Computed values

## Co2TaAl [P4/mmm, no. 123]
r²SCAN results
magnetization M: 0.5 μ_B/atom
experimental value: Co2TaAl (Fm-3m): saturation moment per atom = 0.375 μB